| crystal | symmetry | functional | remark | computed band gap [eV] | experimental value |
|---|---|---|---|---|---|
| Pd2Cu7Sn3 | Imm2 | HSE06 hybrid DFT | - | 0.00 | - |
| DyRbSe2 | R-3m | HISS | doubtful: the run may have ended in a false, metastable or unconverged electronic or spin state | 0.00 | - |
| MgIrF6 | R-3 | r2SCAN meta-GGA | - | 0.48 | - |
| Cs2FeBrF6 | I4/mmm, tetragonal | rMS-RPBEl | - | 0.45 | - |
| ordered Hg0.5Zn0.5Se0.125S0.125Te0.75 | P1, triclinic | HSE06 hybrid DFT | - | 0.67 | - |
| InAg2Sn4 | C2/m, monoclinic | DFT (PBEsol) | - | 0.00 | - |
| 1T-PdSe2 | P-3m1 | HSE12s | - | 0.00 | PdSe2 (layered pentagonal, Pbca): band gap 0.5 eV (optical transmission and reflection) |
| SnBrI | Pnma, orthorhombic | HSE06 hybrid DFT | - | 2.99 | - |